Calculated properties

* SrCaNCl [R-3m]: the RPA on the volume (on PBEsol's orbitals) volume by the RPA 20.88 Å³ per atom
* Ca3BN3 [P4/mmm]: the RPA on the volume (on PBEsol's orbitals) volume by the RPA 14.75 Å³ per atom [experimental value: volume = 14.78 Å³/atom (diffraction)]
* NaCdVO4 [Cmcm]: the RPA on the volume (on PBEsol's orbitals) volume by the RPA 13.50 Å³ per atom [experimental value: volume = 13.19 Å³/atom (diffraction)]
* K2PdBr2Cl2 [Cmmm]: the RPA on the volume (on PBEsol's orbitals) volume by the RPA 30.33 Å³ per atom